Computed values

Task: estimate the r²SCAN result for fergusonite terbium tantalate (remark: 4f levels left out).
Answer: calculated band gap 4.6 eV
As measured, it has a band gap of 4.0 eV (optical transmittance).

Task: estimate the r²SCAN result for a (100)-oriented surface of InPd5P in P4/mmm.
Answer: surface energy γ 1.5 J/m²

Q: What does r2SCAN, against HSE06's band edges give for interstitial C in CaBi2O6 in P-31m?
A: The donor ionization energy ΔED from the conduction band edge is 0.47 eV.

Task: estimate the a search for surface states (r2SCAN+rVV10) result for CdBaPF in P4/nmm.
Answer: calculated Eg(surface, semilocal) 1.28 eV

Task: estimate the r2SCAN+rVV10 result for a (110)-oriented surface of ordered CdTe0.875Se0.125 in F-43m.
Answer: surface energy γ 0.4 J/m²

Task: estimate the r2SCAN+rVV10 result for ordered Rb0.5K0.5Te in P-62m.
Answer: enthalpy of formation -1.0 eV/atom

Task: estimate the r²SCAN result for the (111) surface of Fe6CoSi in P4/mmm.
Answer: surface energy γ 2.5 J/m²

Task: estimate the r²SCAN result for the (100) surface of Na2MnO2 in C2/c.
Answer: r2SCAN-calculated energy of nondissociative adsorption of H2O -0.98 eV

Task: estimate the r2SCAN+rVV10 result for the (231) surface of VIn3Al8Sb12 in P1.
Answer: surface energy γ 0.7 J/m²

Q: What does HSE06 give for monoclinic neodymium niobate?
A: The mean atomic volume is 13 A^3/atom.
In the lab, NdNbO4 (C2/c) shows a volume of 13.14 Å³/atom (diffraction).

Q: What does the study of doping limits (r2SCAN, against HSE06's band edges) give for ZrBiO4 in P-1?
A: The n-type doping limit below the conduction band minimum is 1.02 eV and the p-type dopability limit above the valence band edge is 1.04 eV.

Q: What does r²SCAN give for a (11-1)-oriented surface of PtNiGe2 in P21/m (no spin)?
A: The work function φ is 4.8 eV.

Task: estimate the r²SCAN result for MoTaB3 in Cmcm.
Answer: crystallographic density Dx 10.69 g/cm³, decomposition energy ΔEd (compound minus competing phases) 16 meV atom⁻¹, atomisation energy per atom 7.07 eV/atom and density of states at the Fermi level 0.28 per eV per atom

Q: What does r2SCAN+D4 give for ZrGeTe in P4/nmm?
A: The crystallographic density Dx is 6.94 g/cm³ and the density of states at the Fermi level is 0.199 per eV per atom.
Experimentally, it has a density of 7.51 g/cm³ (tetragonal, directly measured, not X-ray).

Q: What does PET-OMAD, anharmonic (SCPH), static frequency at 300 K, on a structure that the potential relaxed and DFT didn't give for Ba2SiSe2S2 in P21/m (temperature: 300)?
A: The static ω(Γ) of the lowest optical branch at T = 300 K (SCPH, MLIP) is 46 cm-1.

Q: What does r²SCAN give for TiHf2N in P63/mmc?
A: The bulk modulus B0 is 157 GPa.